First-principles data

α-NiS in P63/mmc (-1.2% biaxial strain in the (0001) plane) was studied in PET-OMat-S (machine-learned potential), where its lowest optical phonon frequency at Γ (imaginary shown as negative) equals 111.4 cm-1.

cubic perovskite YAlO3 in Pm-3m (external pressure of 15 GPa) was studied in PBE, where its lowest optical phonon frequency at Γ (imaginary shown as negative) equals 66.30 cm-1 and its average electronic part of the relative permittivity equals 4.611. Measurements on YAlO3 (orthorhombic distorted perovskite (Pbnm), Pnma) at ambient pressure find an electronic permittivity of 3.677 (single crystal, along a, 300 K, spectroscopic ellipsometry).